DFT results

| Compound | Symmetry | Functional | Calculated bandgap energy [eV] | observed |
|---|---|---|---|---|
| GeV4S8 | I-4m2 | HSE06 | 1.04 | GeV4S8 (F-43m): band gap 0.3 eV (single crystal, dc resistivity) |
| TiSnS4 | P2/m | r²SCAN+rVV10 | 0.00 | - |